crystal; symmetry; system; lab value; method; remark; result
3C-silicon carbide; -; -; band gap 2.39 eV (3C); HSE06; -; calculated band gap 2.3 eV
alpha-titanium; -; +1.5% biaxial strain in the (0001) plane; unstrained Ti (P63/mmc): volume 17.64 Å³/atom (diffraction); PET-OMat-S (machine-learned potential); -; volume 18 Å³/atom
anti-NiAs-type niobium mononitride; -; -; volume 10.55 Å³/atom (diffraction); PBE; -; volume 11 Å³/atom
trigonal ordered In0.5Al0.5P; P3m1; -0.8% biaxial strain in the (0001) plane; -; PBEsol; -; "longitudinal speed of sound in a polycrystal 5.855 km/s; transverse speed of sound in a polycrystal 3.143 km/s; elastic Debye temperature 369.9 K"
γ-titanium aluminide; -; +3% biaxial strain in the (001) plane; -; PET-MAD-S 1.6 (machine-learned potential); -; "energy relative to the unstrained cell 13.14 meV/atom; mean in-plane stress, positive in tension 4.182 GPa"
trigonal ordered Ga0.5Al0.5N; P3m1; on the lattice of InAlN2; -; PBEsol; -; calculated smallest direct gap 1.577 eV
ZnO; F-43m; +1% biaxial strain in the (001) plane; unstrained ZnO (wurtzite (B4), P63mc): bulk modulus 144 GPa (ultrasonic pulse technique); PBEsol; -; bulk modulus 144 GPa
trigonal AlTaCN; P3m1; -; -; PET-MAD-S 1.6 (machine-learned potential); -; "elastic constant C44 68.71 GPa; Poisson's ratio (Hill average) 0.307; longitudinal speed of sound in a polycrystal 6.445 km/s; transverse speed of sound in a polycrystal 3.401 km/s; elastic Debye temperature 487.8 K"
Ag3VSe4; I-43m; -; -; PBEsol; doubtful: the cell is unstable against strain in DFT; "elastic constant C11 52.20 GPa; elastic constant C12 65.27 GPa; elastic constant C44 7.83 GPa"
fluorite-type niobium dihydride; Fm-3m; +1.2% uniaxial strain along [001]; -; PBEsol; -; phonon-limited resistivity at 300 K 12 μΩ cm
tetragonal LiBPbO4; I-4; -; -; PBEsol; -; "density 5.856 g/cm³; mean distance to the nearest neighbour 1.633 Å; lattice constant a 4.832 Å; lattice constant c 7.020 Å; mean distance from the Pb site to its 4 nearest neighbours 2.096 Å"
rhombohedral ZrSiC2; R3m; +2.25% uniaxial strain along [0001], other dimensions held; -; PBE; -; hole mass (harmonic mean over directions) 0.760 m_e
trigonal RuIrPtCu; P3m1; -; -; r2SCAN; -; volume 14 Å³/atom
rock-salt calcium sulphide; -; -; -; r2SCAN; -; "shear modulus (Hill average) 42.91 GPa; Young's modulus (Hill average) 104.4 GPa; elastic constant C11 136.8 GPa; elastic constant C12 23.55 GPa; elastic constant C44 35.60 GPa"
Ti2CGe MAX phase; P63/mmc; at 6 GPa; -; r2SCAN; -; volume 13 Å³/atom
trigonal MgGeN2 (magnesium germanium nitride); P3m1; +1.6% biaxial strain in the (0001) plane; -; PBEsol; -; volume 12 Å³/atom